1. rutile-type VF$_{2}$, +1% biaxial strain in the (001) plane: DFT-PBE magnetic moment per atom 1.00 μB per atom
2. Ag$_{2}$NiSn (space group Pm): DFT-PBE formation energy 0.03 eV/atom
3. ZrGe$_{3}$O$_{8}$ (space group P2/c), P2/c order with 25% unlike pairs: MACE-MPA-0 (machine-learned potential) volume per atom 11.8 Å³ per atom
4. Ta$_{2}$CS (space group R$\bar{3}$m), -3.6% biaxial strain in the (10-10) plane: DFT-PBEsol lowest zone-center optical phonon frequency (negative if imaginary) 159.5 cm⁻¹
5. MgZnO$_{2}$ (space group P3m1), -3.6% biaxial strain in the (0001) plane: HSE06@PBE calculated direct band gap 3.099 eV; vs observed: MgZnO2 (alloy, P63mc): band gap = 4.5 eV (film)
6. SnSi3Ge4 (space group Amm2), -1% biaxial strain in the (010) plane: GFN1-xTB (tight binding) strain energy 1.936 meV/atom, mean in-plane normal stress in the tension-positive convention -1.284 GPa
7. MgCu$_{2}$ (space group I4/mmm), -3% uniaxial strain along [100]: DFT-PBE (remark: doubtful) unit-cell edge length c 8.751 angstrom, longest Cu–X distance (X = first-shell neighbor) 3.265 angstrom
8. Ba$_{2}$TiSnO$_{6}$ (space group P4/mmm): DFT (LDA) volume per atom 13.1 Å³ per atom
9. Ag$_{3}$Al (space group Fm$\bar{3}$m): EAM (force field) elastic stiffness coefficient c$_{11}$ 83.58 GPa, elastic stiffness coefficient c$_{12}$ 91.62 GPa, elastic stiffness coefficient c$_{44}$ 47.27 GPa
10. GeS (space group P63mc), at 2 GPa: MACE-MPA-0 (machine-learned potential) enthalpy difference with respect to the B1 phase 180.0 meV/atom
11. Cd2SSe (space group P63mc): B3LYP calculated VBM–CBM gap 1.78 eV
12. GeSi$_{5}$N$_{8}$ (space group Pm), -1.5% biaxial strain in the (100) plane: HSE06@PBE calculated VBM–CBM gap 5.81 eV